| Formula | Symmetry | System | Theory | V/N [Å³/atom] | expt. |
|---|---|---|---|---|---|
| monoclinic SnVS₃Se | Pm | - | r²SCAN+rVV10 | 21 | - |
| orthorhombic NiPdZn₁₀ | Imm2 | under uniaxial strain of +1.5% in the [010] direction | r²SCAN | 14 | - |
| tetragonal Ba₄Al | I4/m | - | GGA-PBEsol | 47 | - |
| In4PAsSb2 | Aem2 | at 1 GPa | GGA-PBEsol | 30 | - |
| Sn5SSe3Te | I4mm | - | GGA-PBEsol | 27 | - |
| orthorhombic ordered In₀.₂₅Ga₀.₇₅P₀.₅Sb₀.₅ | Cmm2 | - | GGA-PBEsol | 25 | - |
| orthorhombic Pd₃B₂ | Imma | - | GGA-PBEsol | 12 | - |
| cubic VWFe₄ | F4̄3m | - | PET-OMat-S (machine-learned potential) | 12 | - |
| triclinic K₂H₄FeS₂O₁₀ | P1̄ | - | r²SCAN | 12 | - |
| cubic K₂TaAlO₆ | Fm3̄m | under uniaxial strain of -4.5% in the [001] direction | HISS | 11 | - |
| tetragonal HgI | I4/mmm | - | HSE06+D3 | 37 | volume = 35.39 Å³/atom (diffraction) |
| triclinic C₁₀H₇F₂N₃O | P1̄ | 0.5 GPa | r²SCAN+D3(BJ) | 10 | C10H7F2N3O (P-1) at ambient pressure: volume = 10.66 Å³/atom (294 K, diffraction) |